Relaxed structures from a DFT study of interstitial Au in Nb2O5 (C2/c)

They can include metastable forms and reference structures, such as a clean host or a free molecule. Learned potentials proposed many of the starting structures, and made any amorphous part.

A periodic cell (AuNb20O50, charge +5), relaxed in HSE06 with forces of up to 0.10 eV/Å left:
71
Lattice="6.3972 -7.3394 0.0298 -7.8231 -2.4465 5.3619 -4.9713 -7.3394 -5.4214" pbc="T T T"
Nb -0.74 -13.597 -4.123
O -5.343 -6.791 -4.096
Nb -3.534 -6.155 -4.051
Nb -3.562 -11.12 -4.016
O -1.702 -15.068 -3.408
O -1.704 -10.172 -3.367
O 2.172 -11.981 -2.803
O -4.209 -9.554 -2.786
O -7.048 -10.159 -2.574
O -0.773 -7.659 -2.51
O -0.667 -12.602 -2.44
O -3.201 -11.882 -2.027
O 3.155 -9.461 -1.987
O -3.256 -7.022 -2
Nb -1.472 -10.735 -1.506
Nb -7.927 -8.868 -1.519
Nb -4.239 -13.399 -1.372
O -6.083 -7.821 -1.42
O 0.311 -5.444 -1.367
O -6.005 -12.771 -1.321
Nb 2.172 -10.956 -1.348
O 0.329 -10.334 -1.334
Nb -4.237 -8.544 -1.336
Nb -1.474 -6.159 -1.311
Nb 2.059 -6.103 -1.277
O -2.212 -14.312 -0.745
O -8.85 -11.907 -0.702
Au -6.811 -6.115 -0.7
O -2.441 -9.407 -0.639
O 3.952 -6.977 -0.612
O -2.529 -4.591 -0.641
O -5.073 -5.305 -0.216
O -4.747 -14.926 -0.124
O -4.947 -10.02 -0.12
O 1.429 -7.619 -0.123
O 1.439 -2.744 -0.073
O -1.393 -11.969 0.079
O -7.844 -9.515 0.138
O -1.482 -2.163 0.149
O -7.85 -14.389 0.201
O -1.476 -7.073 0.203
O -3.896 -12.547 0.725
O -10.35 -10.134 0.683
O -3.962 -7.682 0.729
O 2.446 -5.254 0.733
O -3.993 -2.819 0.686
O -6.776 -6.715 1.165
Nb -2.104 -3.655 1.187
O -6.763 -11.67 1.327
Nb -8.543 -10.986 1.302
O -0.375 -4.399 1.314
Nb -5.007 -10.983 1.381
O -0.384 -9.242 1.387
Nb -2.156 -8.577 1.437
Nb 1.39 -8.624 1.355
Nb -8.756 -6.115 1.466
Nb -4.743 -6.163 1.576
O -3.174 -5.227 1.987
O -3.154 -10.132 2.072
O -9.57 -7.692 2.057
O -5.66 -9.516 2.582
O 0.784 -7.086 2.605
O -5.704 -4.642 2.583
O -2.197 -7.583 2.91
O -8.54 -5.188 2.932
O -4.714 -6.994 3.38
O -4.682 -2.145 3.385
Nb -2.864 -10.91 4.021
O -1.095 -10.31 4.098
Nb -5.744 -3.748 4.111
Nb -2.818 -6.079 4.151

A periodic cell (AuNb20O50, charge +4, net moment 1 μB), relaxed in HSE06 with forces of up to 0.19 eV/Å left:
71
Lattice="6.3972 -7.3394 0.0298 -7.8231 -2.4465 5.3619 -4.9713 -7.3394 -5.4214" pbc="T T T"
Nb -0.742 -13.597 -4.141
O -5.354 -6.818 -4.075
Nb -3.557 -11.12 -4.016
Nb -3.551 -6.162 -4.045
O -1.735 -15.04 -3.392
O -1.706 -10.17 -3.363
O 2.17 -11.997 -2.77
O -4.198 -9.56 -2.787
O -7.076 -10.11 -2.576
O -0.674 -12.582 -2.489
O -0.772 -7.65 -2.516
O -3.202 -11.9 -2.024
O 3.171 -9.453 -1.986
O -3.258 -7.021 -1.98
Nb -1.463 -10.763 -1.489
Nb -7.967 -8.799 -1.476
Nb -4.24 -13.419 -1.37
O -6.081 -7.85 -1.445
O 0.325 -5.442 -1.378
O -6.02 -12.776 -1.305
Nb 2.186 -10.954 -1.325
O 0.342 -10.344 -1.328
Nb -4.238 -8.55 -1.337
Nb -1.468 -6.132 -1.306
Nb 2.088 -6.082 -1.303
Au -6.788 -6.121 -0.761
O -2.429 -14.395 -0.695
O -8.848 -11.905 -0.69
O -2.431 -9.416 -0.652
O -2.459 -4.555 -0.657
O 3.952 -6.989 -0.622
O -4.871 -14.936 -0.112
O -4.937 -10.032 -0.125
O 1.431 -7.61 -0.133
O -4.895 -5.173 -0.102
O 1.435 -2.745 -0.069
O -1.4 -11.982 0.048
O -7.835 -9.518 0.141
O -7.857 -14.402 0.193
O -1.476 -7.065 0.199
O -1.459 -2.165 0.153
O -3.902 -12.556 0.724
O -10.347 -10.129 0.683
O -3.966 -7.686 0.723
O 2.441 -5.257 0.727
O -3.959 -2.78 0.693
O -6.761 -6.722 1.137
O -6.758 -11.668 1.34
Nb -8.547 -11.002 1.314
Nb 1.392 -8.606 1.344
O -0.371 -4.388 1.346
Nb -2.119 -3.668 1.251
Nb -4.99 -10.994 1.377
O -0.382 -9.246 1.37
Nb -2.156 -8.584 1.43
Nb -8.728 -6.138 1.42
Nb -4.767 -6.141 1.515
O -9.574 -7.691 2.037
O -3.158 -5.225 2.025
O -3.149 -10.131 2.056
O -5.652 -9.512 2.568
O 0.744 -7.088 2.592
O -5.708 -4.669 2.601
O -2.187 -7.591 2.903
O -8.541 -5.185 2.883
O -4.691 -6.996 3.393
O -4.685 -2.158 3.381
Nb -2.861 -10.946 4.036
O -1.087 -10.321 4.089
Nb -2.827 -6.082 4.139
Nb -5.737 -3.744 4.112

A periodic cell (AuNb20O50, charge +3), relaxed in HSE06 with forces of up to 0.18 eV/Å left:
71
Lattice="6.3972 -7.3394 0.0298 -7.8231 -2.4465 5.3619 -4.9713 -7.3394 -5.4214" pbc="T T T"
Nb -0.741 -13.596 -4.179
O -5.374 -6.845 -4.057
Nb -3.575 -6.152 -4.051
Nb -3.571 -11.118 -4.026
O -1.777 -15.002 -3.382
O -1.707 -10.159 -3.372
O -4.19 -9.552 -2.801
O 2.153 -12.007 -2.737
O -7.122 -10.057 -2.587
O -0.672 -12.554 -2.546
O -0.779 -7.623 -2.548
O -3.215 -11.912 -2.043
O 3.178 -9.441 -1.999
O -3.259 -7.015 -1.969
Nb -1.457 -10.779 -1.502
O -6.087 -7.888 -1.488
Nb -4.25 -13.434 -1.374
Nb -8.03 -8.686 -1.44
O 0.33 -5.427 -1.406
O -6.042 -12.764 -1.294
Nb 2.2 -10.941 -1.312
O 0.349 -10.346 -1.321
Nb -4.236 -8.548 -1.348
Nb -1.472 -6.101 -1.317
Nb 2.095 -6.058 -1.324
Au -6.755 -6.135 -0.848
O -2.653 -14.47 -0.663
O -8.852 -11.896 -0.686
O -2.43 -9.425 -0.673
O -2.411 -4.522 -0.685
O 3.949 -7 -0.636
O 1.419 -7.596 -0.151
O -5.046 -14.927 -0.096
O -4.943 -10.026 -0.14
O 1.433 -2.727 -0.067
O -1.405 -12.017 -0.009
O -4.755 -5.049 0.015
O -7.837 -9.507 0.12
O -1.436 -2.163 0.137
O -7.884 -14.41 0.182
O -1.473 -7.049 0.179
O -3.916 -12.546 0.708
O -10.355 -10.105 0.656
O -3.961 -7.669 0.702
O 2.416 -5.256 0.702
O -3.924 -2.723 0.689
O -6.751 -6.733 1.072
O -6.762 -11.656 1.345
Nb -8.549 -10.997 1.299
O -0.388 -9.241 1.349
Nb 1.382 -8.579 1.331
Nb -2.155 -3.668 1.316
Nb -4.986 -10.983 1.364
Nb -2.165 -8.573 1.412
Nb -8.717 -6.148 1.352
O -0.381 -4.363 1.357
Nb -4.798 -6.113 1.472
O -3.156 -10.116 2.023
O -9.596 -7.678 2.006
O -3.132 -5.218 2.083
O -5.65 -9.503 2.55
O 0.691 -7.084 2.571
O -5.721 -4.693 2.612
O -8.547 -5.177 2.814
O -2.181 -7.594 2.893
O -4.678 -6.997 3.397
O -4.69 -2.166 3.356
Nb -2.859 -10.979 4.03
O -1.083 -10.325 4.063
Nb -2.835 -6.073 4.123
Nb -5.737 -3.726 4.102

A periodic cell (AuNb20O50, charge +2, net moment 1 μB), relaxed in HSE06 with forces of up to 0.15 eV/Å left:
71
Lattice="6.3972 -7.3394 0.0298 -7.8231 -2.4465 5.3619 -4.9713 -7.3394 -5.4214" pbc="T T T"
Nb -0.746 -13.563 -4.168
O -5.367 -6.821 -4.051
Nb -3.561 -11.098 -4.046
Nb -3.568 -6.144 -4.044
O -1.773 -14.998 -3.387
O -1.732 -10.131 -3.369
O -4.183 -9.56 -2.821
O -0.728 -12.449 -2.669
O 2.149 -11.999 -2.736
O -7.174 -10.095 -2.585
O -0.774 -7.61 -2.549
O -3.226 -11.913 -2.037
O 3.163 -9.439 -1.986
O -3.263 -7.013 -1.979
O -6.063 -8.049 -1.504
Nb -4.243 -13.427 -1.36
Nb -1.459 -10.851 -1.447
Nb -7.99 -8.651 -1.417
Nb -4.201 -8.576 -1.355
O 0.328 -5.433 -1.374
O -6.036 -12.755 -1.307
Nb 2.189 -10.94 -1.302
O 0.345 -10.351 -1.321
Nb -1.47 -6.097 -1.325
Nb 2.101 -6.068 -1.328
Au -6.61 -6.165 -0.94
O -2.605 -14.428 -0.654
O -8.855 -11.885 -0.685
O -2.428 -9.43 -0.676
O 3.936 -6.997 -0.653
O -2.428 -4.531 -0.685
O -5.025 -14.926 -0.1
O -4.923 -10.055 -0.136
O 1.421 -7.599 -0.141
O 1.435 -2.72 -0.084
O -1.445 -12.002 0.03
O -4.802 -5.05 0.018
O -7.875 -14.421 0.11
O -7.855 -9.504 0.124
O -1.453 -2.163 0.144
O -1.481 -7.056 0.168
O -3.931 -12.554 0.713
O -10.359 -10.102 0.666
O -3.973 -7.673 0.7
O 2.414 -5.248 0.681
O -3.936 -2.731 0.689
O -6.768 -11.66 1.343
Nb -8.563 -11.024 1.32
Nb 1.399 -8.575 1.347
O -6.755 -6.739 1.254
Nb -2.168 -3.696 1.327
Nb -4.979 -11.013 1.362
O -0.38 -9.234 1.36
Nb -2.164 -8.58 1.403
Nb -8.663 -6.15 1.353
O -0.378 -4.352 1.357
Nb -4.871 -6.156 1.473
O -3.161 -10.112 2.025
O -9.591 -7.669 2.004
O -3.147 -5.235 2.067
O -5.659 -9.509 2.55
O 0.701 -7.077 2.585
O -5.694 -4.651 2.613
O -8.568 -5.159 2.816
O -2.174 -7.588 2.871
O -4.682 -6.993 3.385
O -4.69 -2.135 3.369
Nb -2.864 -10.975 4.044
O -1.087 -10.32 4.074
Nb -2.836 -6.049 4.085
Nb -5.719 -3.682 4.095

A periodic cell (AuNb20O50, charge +1), relaxed in HSE06 with forces of up to 0.12 eV/Å left:
71
Lattice="6.3972 -7.3394 0.0298 -7.8231 -2.4465 5.3619 -4.9713 -7.3394 -5.4214" pbc="T T T"
Nb -3.571 -11.041 -4.063
O -5.334 -6.783 -4.078
Nb -3.537 -6.125 -4.067
Nb -0.715 -13.479 -4.042
O -1.757 -15.013 -3.382
O -1.747 -10.154 -3.389
O 2.135 -11.953 -2.825
O -4.226 -9.543 -2.847
O -7.151 -10.018 -2.673
O -0.758 -12.504 -2.557
O -0.79 -7.597 -2.617
O -3.26 -11.903 -2.031
O 3.123 -9.426 -1.991
O -3.259 -7.006 -2.03
Nb -7.886 -8.465 -1.502
O -6.048 -7.897 -1.511
Nb -4.278 -13.419 -1.402
O -6.067 -12.77 -1.367
Nb -1.466 -10.976 -1.359
Nb 2.131 -10.951 -1.355
Nb -4.252 -8.522 -1.383
Nb -1.474 -6.085 -1.366
O 0.323 -10.339 -1.347
O 0.342 -5.464 -1.34
Nb 2.154 -6.04 -1.248
O -2.489 -14.328 -0.74
O -8.895 -11.953 -0.712
O -2.472 -9.458 -0.703
O -2.471 -4.554 -0.717
O 3.943 -6.981 -0.638
O -4.955 -14.94 -0.164
O -4.956 -5.157 -0.175
O -4.967 -10.017 -0.104
O -7.871 -9.75 -0.107
O 1.446 -7.601 -0.101
O 1.425 -2.709 -0.118
O -7.844 -14.405 0.135
O -1.488 -11.973 0.125
O -1.489 -7.072 0.111
O -1.462 -2.162 0.108
O -10.347 -10.108 0.645
O -3.977 -12.558 0.668
O -3.967 -7.654 0.655
O 2.439 -5.227 0.705
O -3.976 -2.781 0.654
Au -6.97 -8.372 1.06
Nb -8.598 -11.115 1.303
O -0.399 -9.241 1.324
Nb -2.186 -8.589 1.327
Nb -8.624 -6.082 1.305
Nb -4.811 -6.035 1.349
O -0.375 -4.358 1.328
Nb -2.143 -3.652 1.277
O -6.768 -11.669 1.356
Nb -4.966 -11.058 1.358
Nb 1.39 -8.617 1.354
O -6.704 -6.457 1.604
O -3.183 -10.111 2.011
O -9.619 -7.638 1.977
O -3.145 -5.213 2.003
O 0.696 -7.072 2.548
O -5.574 -4.506 2.545
O -5.642 -9.53 2.621
O -2.187 -7.599 2.81
O -8.672 -5.128 2.793
O -4.656 -7.004 3.398
O -4.683 -2.064 3.356
Nb -2.877 -10.925 4.029
O -1.085 -10.333 4.039
Nb -2.874 -6.105 4.059
Nb -5.669 -3.607 4.056

A periodic cell (AuNb20O50, charge +5), relaxed in DD-RSH-CAM with forces of up to 0.15 eV/Å left:
71
Lattice="6.3972 -7.3394 0.0298 -7.8231 -2.4465 5.3619 -4.9713 -7.3394 -5.4214" pbc="T T T"
O 1.056 -14.091 -4.069
Nb -0.742 -13.587 -4.122
Nb -3.558 -11.11 -4.008
Nb -3.529 -6.148 -4.044
O -1.696 -15.058 -3.405
O -1.7 -10.163 -3.355
O 2.184 -11.989 -2.784
O -4.197 -9.559 -2.762
O -7.069 -10.149 -2.6
O -0.787 -7.646 -2.537
O -0.677 -12.614 -2.439
O -3.203 -11.89 -2.032
O 3.15 -9.474 -1.993
O -3.255 -7.032 -2.007
Nb -1.475 -10.744 -1.514
Nb -7.924 -8.865 -1.53
Nb -4.24 -13.403 -1.364
O -6.079 -7.834 -1.405
O 0.313 -5.485 -1.357
O -6.009 -12.806 -1.324
Nb 2.172 -10.963 -1.343
O 0.325 -10.366 -1.34
Nb -4.232 -8.546 -1.327
Nb -1.479 -6.165 -1.32
Nb 2.066 -6.106 -1.265
O -2.201 -14.316 -0.743
O -8.848 -11.92 -0.696
Au -6.81 -6.122 -0.699
O -2.435 -9.421 -0.637
O 3.958 -6.989 -0.598
O -2.534 -4.601 -0.635
O -5.085 -5.309 -0.209
O -4.73 -14.912 -0.1
O -4.93 -10.005 -0.095
O 1.448 -7.609 -0.097
O 1.462 -2.732 -0.05
O -1.398 -11.987 0.059
O -7.858 -9.528 0.109
O -1.502 -2.178 0.125
O -7.868 -14.398 0.175
O -1.49 -7.082 0.178
O -3.894 -12.534 0.723
O -10.35 -10.12 0.675
O -3.956 -7.668 0.725
O 2.447 -5.242 0.734
O -3.998 -2.811 0.677
O -6.783 -6.696 1.159
Nb -2.111 -3.654 1.176
O -6.761 -11.627 1.326
Nb -8.547 -10.978 1.291
O -0.373 -4.357 1.313
Nb -5.003 -10.97 1.392
O -0.38 -9.2 1.392
Nb -2.159 -8.571 1.429
Nb 1.399 -8.617 1.364
Nb -8.768 -6.11 1.457
Nb -4.745 -6.159 1.573
O -3.185 -5.222 1.98
O -3.151 -10.121 2.082
O -9.572 -7.678 2.065
O -5.642 -9.526 2.611
O 0.802 -7.093 2.631
O -5.691 -4.657 2.606
O -2.211 -7.573 2.886
O -8.557 -5.183 2.908
O -4.719 -7.005 3.365
O -4.673 -2.156 3.379
Nb -2.871 -10.917 4.018
O -1.097 -10.356 4.1
Nb -2.827 -6.087 4.14
Nb -5.736 -3.752 4.115

A periodic cell (AuNb20O50, charge +4, net moment 1 μB), relaxed in DD-RSH-CAM:
71
Lattice="6.3972 -7.3394 0.0298 -7.8231 -2.4465 5.3619 -4.9713 -7.3394 -5.4214" pbc="T T T"
Nb -0.742 -13.59 -4.14
O -5.35 -6.777 -4.078
Nb -3.553 -11.113 -4.006
Nb -3.543 -6.152 -4.037
O -1.727 -15.034 -3.391
O -1.704 -10.162 -3.351
O -4.19 -9.564 -2.764
O 2.183 -12.005 -2.75
O -7.09 -10.107 -2.603
O -0.689 -12.595 -2.49
O -0.783 -7.635 -2.547
O -3.212 -11.908 -2.031
O 3.168 -9.467 -1.989
O -3.254 -7.034 -1.988
Nb -1.465 -10.77 -1.494
Nb -7.959 -8.811 -1.495
Nb -4.249 -13.419 -1.365
O -6.076 -7.868 -1.435
O 0.328 -5.48 -1.365
O -6.028 -12.809 -1.313
Nb 2.185 -10.964 -1.318
O 0.337 -10.372 -1.336
Nb -4.231 -8.552 -1.329
Nb -1.47 -6.139 -1.317
Nb 2.094 -6.083 -1.291
Au -6.795 -6.133 -0.768
O -2.431 -14.41 -0.688
O -8.849 -11.92 -0.683
O -2.46 -4.567 -0.651
O -2.428 -9.427 -0.648
O 3.956 -7.001 -0.607
O -4.853 -14.922 -0.09
O -4.92 -10.016 -0.097
O 1.449 -7.6 -0.107
O -4.895 -5.164 -0.088
O -1.415 -12.004 0.024
O 1.459 -2.731 -0.041
O -7.849 -9.537 0.107
O -1.477 -2.18 0.131
O -7.874 -14.412 0.167
O -1.487 -7.075 0.171
O -3.904 -12.543 0.72
O -10.346 -10.114 0.676
O -3.957 -7.67 0.719
O 2.442 -5.244 0.728
O -3.962 -2.772 0.686
O -6.769 -6.697 1.129
Nb -2.123 -3.671 1.235
O -6.756 -11.625 1.339
Nb -8.548 -10.996 1.303
O -0.37 -4.351 1.343
Nb -4.987 -10.982 1.392
O -0.378 -9.204 1.376
Nb -2.159 -8.575 1.422
Nb 1.402 -8.597 1.352
Nb -8.741 -6.126 1.417
Nb -4.767 -6.132 1.507
O -9.575 -7.676 2.044
O -3.164 -5.217 2.02
O -3.147 -10.117 2.067
O -5.635 -9.523 2.598
O 0.76 -7.094 2.617
O -5.693 -4.681 2.628
O -2.198 -7.581 2.879
O -8.555 -5.177 2.867
O -4.693 -7.008 3.384
O -4.678 -2.168 3.377
Nb -2.869 -10.954 4.033
O -1.09 -10.367 4.094
Nb -2.841 -6.091 4.128
Nb -5.732 -3.747 4.119

A periodic cell (AuNb20O50, charge +3), relaxed in DD-RSH-CAM with forces of up to 0.10 eV/Å left:
71
Lattice="6.3972 -7.3394 0.0298 -7.8231 -2.4465 5.3619 -4.9713 -7.3394 -5.4214" pbc="T T T"
Nb -0.741 -13.589 -4.176
O -5.372 -6.809 -4.059
Nb -3.567 -11.115 -4.013
Nb -3.568 -6.146 -4.042
O -1.773 -14.998 -3.386
O -1.705 -10.15 -3.361
O -4.186 -9.556 -2.779
O 2.166 -12.016 -2.718
O -7.137 -10.046 -2.613
O -0.791 -7.61 -2.576
O -0.687 -12.564 -2.547
O -3.223 -11.919 -2.051
O 3.176 -9.455 -2.003
O -3.257 -7.029 -1.976
Nb -1.458 -10.782 -1.507
Nb -8.035 -8.694 -1.455
O -6.085 -7.901 -1.479
Nb -4.243 -13.442 -1.37
O 0.332 -5.466 -1.394
O -6.042 -12.807 -1.298
Nb 2.202 -10.952 -1.306
O 0.348 -10.373 -1.329
Nb -4.236 -8.548 -1.342
Nb -1.477 -6.107 -1.326
Nb 2.099 -6.062 -1.312
Au -6.751 -6.135 -0.854
O -2.647 -14.474 -0.67
O -8.85 -11.911 -0.679
O -2.429 -9.433 -0.671
O -2.413 -4.536 -0.677
O 3.952 -7.012 -0.623
O -5.025 -14.921 -0.073
O -4.927 -10.01 -0.113
O 1.435 -7.59 -0.129
O -1.42 -12.027 -0.03
O -4.754 -5.043 0.026
O 1.454 -2.719 -0.039
O -7.858 -9.518 0.092
O -1.456 -2.177 0.114
O -7.896 -14.423 0.154
O -1.484 -7.059 0.153
O -3.918 -12.533 0.702
O -10.357 -10.097 0.652
O -3.955 -7.654 0.699
O 2.416 -5.244 0.701
O -3.93 -2.719 0.682
O -6.754 -6.696 1.068
O -6.759 -11.612 1.339
Nb -8.552 -10.992 1.289
Nb 1.391 -8.572 1.337
Nb -8.729 -6.136 1.347
Nb -2.16 -3.663 1.305
Nb -4.982 -10.973 1.376
O -0.386 -9.201 1.351
Nb -2.169 -8.564 1.403
O -0.383 -4.325 1.357
Nb -4.794 -6.106 1.471
O -3.154 -10.103 2.032
O -9.595 -7.665 2.009
O -3.136 -5.209 2.082
O -5.633 -9.516 2.58
O 0.708 -7.09 2.588
O -5.7 -4.701 2.637
O -8.561 -5.169 2.796
O -2.194 -7.584 2.868
O -4.681 -7.01 3.389
O -4.692 -2.174 3.359
Nb -2.868 -10.986 4.025
O -1.086 -10.372 4.067
Nb -2.839 -6.079 4.114
Nb -5.733 -3.734 4.115

A periodic cell (AuNb20O50, charge +2, net moment 1 μB), relaxed in DD-RSH-CAM with forces of up to 0.25 eV/Å left:
71
Lattice="6.3972 -7.3394 0.0298 -7.8231 -2.4465 5.3619 -4.9713 -7.3394 -5.4214" pbc="T T T"
Nb -0.75 -13.553 -4.169
O -5.367 -6.781 -4.051
Nb -3.559 -11.09 -4.036
Nb -3.561 -6.139 -4.036
O -1.766 -14.991 -3.385
O -1.729 -10.123 -3.361
O -4.173 -9.566 -2.798
O -0.744 -12.449 -2.677
O 2.162 -12.009 -2.715
O -7.187 -10.086 -2.609
O -0.79 -7.602 -2.572
O -3.231 -11.92 -2.043
O 3.16 -9.455 -1.991
O -3.265 -7.026 -1.985
Nb -1.467 -10.854 -1.453
O -6.066 -8.06 -1.485
Nb -4.234 -13.434 -1.352
Nb -7.992 -8.662 -1.427
O 0.329 -5.474 -1.371
O -6.035 -12.798 -1.31
Nb 2.19 -10.949 -1.294
O 0.342 -10.387 -1.324
Nb -4.203 -8.58 -1.346
Nb -1.475 -6.105 -1.335
Nb 2.108 -6.073 -1.318
Au -6.613 -6.157 -0.95
O -2.588 -14.431 -0.658
O -8.851 -11.898 -0.679
O -2.431 -9.439 -0.675
O -2.431 -4.545 -0.68
O 3.939 -7.007 -0.642
O -5.002 -14.919 -0.078
O -4.91 -10.043 -0.111
O 1.438 -7.591 -0.118
O 1.452 -2.711 -0.06
O -1.462 -12.008 0.006
O -4.8 -5.05 0.03
O -7.888 -14.431 0.089
O -7.872 -9.517 0.102
O -1.496 -7.064 0.144
O -1.472 -2.174 0.121
O -3.929 -12.545 0.709
O -10.36 -10.093 0.661
O -3.974 -7.659 0.696
O 2.411 -5.236 0.68
O -3.942 -2.726 0.683
O -6.752 -6.699 1.241
O -6.766 -11.62 1.341
Nb -8.567 -11.019 1.312
Nb -8.667 -6.14 1.344
Nb -2.173 -3.692 1.317
Nb -4.973 -11.006 1.372
O -0.379 -9.192 1.36
Nb -2.169 -8.574 1.392
Nb 1.407 -8.568 1.354
O -0.379 -4.314 1.356
Nb -4.867 -6.147 1.479
O -3.158 -10.101 2.032
O -9.588 -7.656 2.007
O -3.148 -5.226 2.071
O -5.641 -9.52 2.577
O 0.72 -7.085 2.606
O -5.676 -4.659 2.637
O -2.189 -7.58 2.846
O -8.582 -5.152 2.795
O -4.686 -7.003 3.378
O -4.688 -2.145 3.367
Nb -2.872 -10.982 4.038
O -1.088 -10.364 4.076
Nb -2.841 -6.059 4.076
Nb -5.713 -3.689 4.104

A periodic cell (AuNb20O50, charge +1), relaxed in DD-RSH-CAM with forces of up to 0.18 eV/Å left:
71
Lattice="6.3972 -7.3394 0.0298 -7.8231 -2.4465 5.3619 -4.9713 -7.3394 -5.4214" pbc="T T T"
Nb -0.721 -13.472 -4.05
Nb -3.564 -11.034 -4.054
O -5.334 -6.742 -4.073
Nb -3.53 -6.118 -4.057
O -1.752 -15.006 -3.375
O -1.743 -10.139 -3.385
O 2.154 -11.96 -2.804
O -4.21 -9.551 -2.823
O -7.169 -10.017 -2.694
O -0.774 -12.495 -2.581
O -0.802 -7.587 -2.64
O -3.261 -11.914 -2.036
O 3.122 -9.438 -1.998
O -3.26 -7.017 -2.035
Nb -7.891 -8.478 -1.511
O -6.05 -7.94 -1.497
Nb -4.268 -13.43 -1.392
O -6.065 -12.816 -1.37
Nb -1.471 -10.98 -1.37
Nb -4.246 -8.528 -1.373
Nb -1.478 -6.091 -1.375
Nb 2.136 -10.958 -1.347
O 0.324 -10.377 -1.348
O 0.342 -5.5 -1.343
Nb 2.157 -6.048 -1.242
O -2.481 -14.345 -0.733
O -8.889 -11.958 -0.708
O -2.47 -9.468 -0.698
O -2.467 -4.564 -0.714
O 3.945 -6.99 -0.633
O -4.941 -5.147 -0.154
O -4.938 -14.932 -0.14
O -4.952 -10.008 -0.08
O -7.892 -9.737 -0.117
O 1.462 -7.591 -0.078
O 1.443 -2.698 -0.093
O -7.861 -14.414 0.111
O -1.506 -11.978 0.101
O -1.503 -7.08 0.088
O -1.482 -2.172 0.088
O -10.35 -10.097 0.639
O -3.98 -2.77 0.648
O -3.978 -12.546 0.666
O -3.969 -7.642 0.651
O 2.437 -5.216 0.699
Au -6.957 -8.386 1.079
Nb -8.603 -11.103 1.292
O -0.399 -9.201 1.324
Nb -2.193 -8.58 1.319
Nb -8.629 -6.068 1.298
O -0.374 -4.316 1.327
Nb -2.151 -3.651 1.268
O -6.769 -11.629 1.352
Nb -4.962 -11.049 1.367
Nb 1.395 -8.609 1.362
Nb -4.817 -6.03 1.356
O -6.713 -6.435 1.567
O -3.179 -10.1 2.019
O -9.609 -7.627 1.978
O -3.152 -5.205 2.003
O -5.624 -9.54 2.644
O 0.714 -7.081 2.571
O -5.566 -4.519 2.57
O -2.205 -7.59 2.787
O -8.683 -5.116 2.774
O -4.686 -2.077 3.347
O -4.663 -7.012 3.395
Nb -2.882 -10.931 4.025
O -1.087 -10.371 4.042
Nb -2.881 -6.112 4.049
Nb -5.667 -3.613 4.066

A periodic cell (AuNb20O50, charge +2, atomic moments summing to 0.9 μB), relaxed in r2SCAN with forces of up to 0.13 eV/Å left:
71
Lattice="6.3972 -7.3394 0.0298 -7.8231 -2.4465 5.3619 -4.9713 -7.3394 -5.4214" pbc="T T T"
Nb -3.554 -11.054 -4.086
Nb -3.509 -6.139 -4.118
Nb -0.655 -13.511 -4.045
O -5.292 -6.904 -4.037
O -1.728 -15.052 -3.433
O -1.748 -10.172 -3.406
O 2.168 -11.946 -2.914
O -4.265 -9.511 -2.941
O -7.057 -10.045 -2.597
O -0.688 -7.587 -2.592
O -0.697 -12.529 -2.502
O -3.194 -6.974 -2.066
O -3.23 -11.876 -2.045
O 3.168 -9.418 -2.007
Nb -4.245 -13.433 -1.456
Nb -7.914 -8.511 -1.527
O -6.013 -12.679 -1.389
Nb -1.401 -10.996 -1.373
Nb 2.154 -10.99 -1.361
O 0.374 -10.248 -1.379
Nb -4.145 -8.513 -1.434
Nb -1.386 -6.083 -1.365
O 0.392 -5.311 -1.37
O -6.034 -7.838 -1.338
Nb 2.162 -5.996 -1.225
O -8.871 -11.931 -0.754
O -2.427 -14.308 -0.73
O -2.465 -9.44 -0.747
O -2.44 -4.553 -0.728
O 3.981 -6.951 -0.648
O -4.948 -14.977 -0.274
O -4.982 -5.193 -0.254
O 1.445 -7.618 -0.212
O 1.411 -2.753 -0.215
O -4.984 -10.029 -0.129
O -7.993 -9.63 -0.031
O -1.325 -7.083 0.138
O -7.779 -14.403 0.183
O -1.445 -11.939 0.182
O -1.394 -2.153 0.156
O -3.973 -12.622 0.639
O -10.375 -10.185 0.635
O -3.774 -7.601 0.609
O -3.929 -2.829 0.635
O 2.473 -5.263 0.708
Au -6.188 -8.512 0.852
O -6.751 -11.762 1.282
Nb -8.582 -11.095 1.287
O -0.366 -9.375 1.27
Nb -2.138 -8.597 1.341
Nb 1.393 -8.648 1.288
Nb -8.592 -6.106 1.311
Nb -4.815 -6.037 1.343
O -0.341 -4.476 1.321
Nb -2.086 -3.664 1.284
Nb -4.95 -11.174 1.403
O -6.737 -6.664 1.497
O -9.533 -7.701 1.914
O -3.184 -10.123 2
O -3.124 -5.227 1.998
O 0.716 -7.081 2.445
O -5.652 -4.557 2.454
O -5.704 -9.577 2.608
O -8.587 -5.128 2.834
O -2.085 -7.612 2.871
O -4.681 -2.084 3.294
O -4.609 -6.999 3.352
Nb -2.827 -10.905 4.032
O -1.049 -10.216 4.036
Nb -5.672 -3.64 4.024
Nb -2.808 -6.096 4.058
